Crystal  Space group  measured  Functional  Average volume per atom [A^3/atom]
Ac1 Nb2 O8 Rb3  P$\bar{3}$m1  -  DFT (r2SCAN)  20.6
La1 Po2 Rb1  R$\bar{3}$m  -  r2SCAN+rVV10  42.8
Ag1 La3 O1  Pnma  -  r2SCAN+rVV10  25.4
Ga1 Ir1 Rh1 Sc1  F$\bar{4}$3m  -  DFT (r2SCAN)  14.9
Mo3RuBe8  P3m1  -  DFT (r2SCAN)  10.1
LiSrAsS3  P21/c  -  DFT (r2SCAN)  23.6
C$_{8}$H$_{16}$CuN$_{8}$Ni  P$\bar{1}$  volume 10.11 Å³/atom (diffraction)  r2SCAN+rVV10  9.3
Ag2 Th1  P6/mmm  volume 22.65 Å³/atom (diffraction)  DFT (r2SCAN)  22.9
platinum disulfide  P6$_{3}$mc  PtS2 (P-3m1): volume 18.26 Å³/atom (diffraction)  r2SCAN+rVV10  19.3
Al2 As2 Sr1  R$\bar{3}$m  -  r2SCAN+rVV10  24.6
Cr2 V2 W1  Cmcm  -  DFT (r2SCAN)  13.1
Eu1 Mn1 O3 Rb1  Cmcm  -  r2SCAN+U  18.5
Na9AcSi4S12  C2  -  DFT (r2SCAN)  22.3
UCoGe  Pnma  -  DFT (r2SCAN)  17.6
Na4In3AsS8  R-3m  -  DFT (r2SCAN)  20.8
Cr1 Cs1 Se3 Zn1  P2$_{1}$/m  -  r2SCAN+rVV10  26.6
Cu2 Li2 Np1 S4  C2/m  -  DFT (r2SCAN)  18.6
C6 Co1 Er1 N6  P6$_{3}$/mmc  -  DFT (r2SCAN)  21.7
La3 Np1 O8  Cmcm  -  DFT (r2SCAN)  15.0
niobium oxide dibromide  C2  -  r2SCAN+rVV10  22.8
Br6 Fr2 Li1 Pu1  Fm$\bar{3}$m  -  r2SCAN+rVV10  34.5
Sr8CaCu4Re3O24  Pm-3m  volume 12.66 Å³/atom (diffraction)  DFT (r2SCAN)  12.7
Ba2 O6 Sc1 Sn1  Fm$\bar{3}$m  -  DFT (r2SCAN)  14.4
Mg3 Sn1 Te4  I$\bar{4}$2m  -  r2SCAN+rVV10  36.1
Y2Ir4Ge3Si  P-4m2  -  DFT (r2SCAN)  17.5
Ge2 In3 Pt1 Sr3  P$\bar{6}$2m  -  DFT (r2SCAN)  25.3
F6 Pd1 Rh1 Tl1  P312  -  DFT (r2SCAN)  17.6
KTaBr3Cl3  R3m  -  r2SCAN+rVV10  32.2
As1 Br1 F10  P$\bar{1}$  -  r2SCAN+rVV10  14.7
Cs3 Pr1 Se6 Y2  C2/m  -  r2SCAN+rVV10  32.9
Co4 Nb1 Ni1  F$\bar{4}$3m  -  DFT (r2SCAN)  12.0
C$_{10}$H$_{8}$Cl$_{2}$N$_{2}$S$_{2}$Sn  C2/c  -  r2SCAN+rVV10  12.9